Simulation summary

HSE run on tetragonal LiTlHgSe₂ (I4̄m2) finished: calculated electronic band gap = 1.63 eV
r²SCAN+rVV10 run on Sn2B2O3Te2 (P3), no spin finished: heat of formation = -1.47 eV/atom
HSE run on orthorhombic CrAsO₄ (Imma) finished: lowering of the HSE06 energy gap when all spins are set parallel = 0.25 eV, HSE06 band gap Eg for ferromagnetic ordering = 4.22 eV
r²SCAN run on tetragonal EuSi(PO₄)₂ (P4̄) finished: heat of formation = -2.63 eV/atom
r²SCAN+rVV10 run on Cu2PdCl4 (P21/c) finished: calculated electronic band gap = 0.55 eV
r²SCAN+rVV10 fit to orders, mean field run on double perovskite Sr₂CrOsO₆ (R3̄), transition: Curie finished: Curie temperature TC in the mean-field approximation (energy-mapping method) = 1020 K
HSE run on tetragonal CaBe(CO₃)₂ (P4̄) finished: calculated smallest direct band-gap energy Eg,dir = 7.22 eV, mass per unit volume = 2.00 g/cc
r²SCAN+rVV10 run on K3Ca2Y3Se8 (Pm) (remark: the crystal is unstable) finished: decomposition energy for Se(s) loss = 4.03 eV per Se atom
r²SCAN+U run on rhombohedral ZnFeO₃ (R3) finished: mass per unit volume = 5.63 g/cc, decomposition energy (negative if stable) = 107 meV atom⁻¹
r²SCAN run on tetragonal Tb₃Mg₁₁Ru₂ (P4/mmm) finished: mass per unit volume = 4.33 g/cc, N(EF) = 0.416 per eV per atom
r²SCAN run on Rb2Mn3O4 (C2/c) finished: net spin moment = 0.00 μB/atom
the free ion's multiplets run on orthorhombic YbOCl (Pmmn) finished: effective magnetic moment of the free f ion at 300 K = 4.5 μ_B
HSE run on monoclinic Rb₃YF₆ (P2₁/c) finished: calculated smallest direct band-gap energy Eg,dir = 8.52 eV
r²SCAN+rVV10 run on triclinic AgTaCl₇ (P1̄) finished: net spin moment = 0.00 μB/atom
HSE run on CsSbXeCl6 (F-43m) finished: calculated electronic band gap = 3.34 eV
the RPA on formation and cohesion (on PBEsol's orbitals) run on L12 ZrAl₃ finished: RPA cohesive energy = 4.39 eV/atom
r²SCAN run on LiPaN2 (Fm-3m) finished: atomic volume = 10.7 A^3/atom
a test of r²SCAN+U's magnetic order (no splitting calculated) run on rhombohedral FeNF₃ (R3̄m) finished: HSE06 mean altermagnetic band splitting = 0.000 eV
r²SCAN+rVV10 run on hexagonal VCl₃ (P6₃/mcm) finished: heat of formation = -1.66 eV/atom; vs experiment: VCl3 (R-3): formation enthalpy -580.7 kJ/mol (298 K)
r²SCAN run on WMnP (Pnma) finished: mass per unit volume = 11.90 g/cc, decomposition energy (negative if stable) = 109 meV atom⁻¹, cohesion energy = 5.17 eV/atom, N(EF) = 0.64 per eV per atom
r²SCAN run on Mn4Fe4N (I4/mmm) finished: heat of formation = 0.04 eV/atom
r²SCAN run on KHSO4 (P1) finished: mass per unit volume = 2.36 g/cc, cohesion energy = 4.15 eV/atom; vs experiment: KHSO4 (orthorhombic, Pbca): density 2322 kg/m³ (298 K)
GGA-PBE run on cubic AlOCl (F4̄3m) finished: net spin moment = 0.00 μB/atom
r²SCAN+U run on tetragonal Rb₂NiPdF₆ (I4/mmm) finished: calculated smallest direct band-gap energy Eg,dir = 1.33 eV
r²SCAN+rVV10 run on NaGdF4 (P3) finished: atomic volume = 12.3 A^3/atom
r²SCAN run on orthorhombic La₂NiAu (Pmma) finished: atomic volume = 25.3 A^3/atom
r²SCAN+U run on tetragonal Ni₂GaOF₅ (I4₁md) finished: max. AM spin splitting = 0.48 eV, average AM spin splitting = 0.130 eV, energy gain of the most stable altermagnetic configuration over the lowest non-altermagnetic one = 1.8 meV per magnetic atom
r²SCAN+rVV10 run on BaMnON (P31) finished: heat of formation = -1.58 eV/atom
r²SCAN+rVV10 run on monoclinic Pb₃F₁₀ (C2/m) finished: heat of formation = -2.22 eV/atom
r²SCAN run on monoclinic Co₂Ga₂Se₂S₃ (C2) finished: max. AM spin splitting = 0.31 eV, average AM spin splitting = 0.057 eV, energy gain of the most stable altermagnetic configuration over the lowest non-altermagnetic one = 10.8 meV per magnetic atom
G₀W₀@r²SCAN run on orthorhombic Pt₂SBr₂ (Pmmm), start: r²SCAN finished: lowest direct r2SCAN+G0W0 bandgap = 1.99 eV, Eg,dir − Eg (G0W0 on r2SCAN) = 0.45 eV
GGA-PBE run on rhombohedral Li₃In₂ (R3̄m) finished: atomic volume = 19.2 A^3/atom; vs experiment: volume 19.18 Å³/atom (diffraction)